Simulation summary

We ran PW91 on MnPdCoCu5 [Pmm2] and found that its magnetic moment is 0.68 μB/atom.
When monoclinic ZrNb₂MoN₄ [#10] (ε_[010] = +1.6%, uniaxial) is calculated with GGA-PBEsol, the longest distance from N to its first shell of neighbours is 2.277 Å and the mean transverse strain is -0.415 %.
When orthorhombic Ta₂VNbO₁₀ [#38] is calculated with GGA-PBE, the lattice constant a is 7.071 Å, the lattice constant b is 7.111 Å, the lattice constant c is 9.330 Å, the density is 4.713 g/cm³, the mean distance to the nearest neighbour is 1.826 Å and the shortest distance from Ta to its first shell of neighbours is 1.862 Å.
We ran GGA-PBE on orthorhombic NaInOS [#25] and found that its volume is 21.2 Å³/atom.
We ran GGA-PBEsol on rock-salt InN and found that its bulk modulus is 181 GPa. Measurements on it find a bulk modulus of 170 GPa (rocksalt).
We ran RPBE on wurtzite ZnSe [#186] and found that its volume is 24.4 Å³/atom. As measured, it has a volume of 22.39 Å³/atom (diffraction).
When orthorhombic Pb₃Zr₂TiO₉ [#38] (pressurized to 6 GPa) is calculated with GGA-PBE, the longest distance from O to its first shell of neighbours is 2.132 Å and the change in volume is -4.639 %.
We ran PBE+U on orthorhombic EuNd₂Ta₂O₉ [#36] and found that its formation energy is -3.59 eV/atom.
We ran HSE06@PBE on orthorhombic Y₃TaO₇ [#67] and found that its computed band gap is 3.62 eV.
When hexagonal InGaSe₂ [#186] is calculated with LDA, the computed smallest direct gap is 0.186 eV.
We ran LDA on 1T-HfSe2 [P-3m1] and found that its volume is 23.2 Å³/atom.
We ran PET-OMat-S (machine-learned potential) on trigonal In₄NSb₃ [#156] and found that its formation energy is 0.18 eV/atom.